Ce3Ni2Si8 (Cmmm): theory against experiment

Volume: calculated: r2SCAN 17.46 Å³/atom; PBE 17.25 Å³/atom | expt.: 17.04 Å³/atom (diffraction)